Computed values

Tl2InUI6 (R3) by r2SCAN+U => volume 48.5 Å^3/atom
RhRuTe6 (P-1) by r2SCAN+rVV10 => volume 25.1 Å^3/atom
CoPt3Bi8 (P2/m) by r2SCAN+rVV10 => volume 25.4 Å^3/atom
Y4CuGa12 (Im-3m) by DFT (r2SCAN) => volume 18.5 Å^3/atom
FeAuAl2 (P4/mmm) by DFT (r2SCAN) => volume 14.2 Å^3/atom
Hf2ZrP2 (P4/mbm) by DFT (r2SCAN) => volume 17.4 Å^3/atom
CsTlGeS3 (P-1) by r2SCAN+rVV10 => volume 30.1 Å^3/atom
LiSrSeBr (R-3m) by r2SCAN+rVV10 => volume 27.8 Å^3/atom
Li3Co(BO3)2 (P-1) by r2SCAN+U => volume 9.7 Å^3/atom
PdCu14Zn (Amm2) by DFT (r2SCAN) => volume 11.8 Å^3/atom
Ba4Pt9In13 (P-6m2) by DFT (r2SCAN) => volume 23.5 Å^3/atom
LaAgCd (P-6m2) by DFT (r2SCAN) => volume 25.5 Å^3/atom
Rb4Ce3HfSe8 (R-3m) by r2SCAN+rVV10 => volume 31.1 Å^3/atom
C2H5AgN2O5 (P21/c) by r2SCAN+rVV10 => volume 9.1 Å^3/atom; vs measured: volume 9.66 Å³/atom (293 K, diffraction)
Au5Sb (P-62m) by DFT (r2SCAN) => volume 18.8 Å^3/atom
K2SrUCl8 (P2/m) by r2SCAN+U => volume 34.4 Å^3/atom
Ba3BiTe2O9 (P-3m1) by DFT (r2SCAN) => volume 16.2 Å^3/atom
Mn2RhSe4 (C2/m) by DFT (r2SCAN) => volume 19.4 Å^3/atom
Ag2RuF6 (P4/mnc) by DFT (r2SCAN) => volume 14.7 Å^3/atom
Ag2GeTeO6 (P-31c) by DFT (r2SCAN) => volume 12.8 Å^3/atom
TbPdIn (P-62m) by DFT (r2SCAN) => volume 21.8 Å^3/atom
Ta4VFe3 (Pmmm) by DFT (r2SCAN) => volume 14.6 Å^3/atom
Mg2AuZn (P4/mmm) by DFT (r2SCAN) => volume 17.4 Å^3/atom
Tl2CuBr3Cl (Immm) by r2SCAN+rVV10 => volume 28.2 Å^3/atom
Sc3Ag4Al2 (C2/m) by DFT (r2SCAN) => volume 18.9 Å^3/atom
Sc4NIBr4 (C2/m) by r2SCAN+rVV10 => volume 22.9 Å^3/atom
Pb2ZnNpO8 (Cmmm) by DFT (r2SCAN) => volume 13.5 Å^3/atom
NaF2 (Immm) by DFT (r2SCAN) => volume 12.6 Å^3/atom
La5Al2 (Ibam) by DFT (r2SCAN) => volume 31.5 Å^3/atom
Ba3Au9Sn2 (Immm) by DFT (r2SCAN) => volume 24.6 Å^3/atom
La2FeAgC (P4/mmm) by DFT (r2SCAN) => volume 21.9 Å^3/atom
InNbS2 (P63/mmc) by DFT (r2SCAN) => volume 20.4 Å^3/atom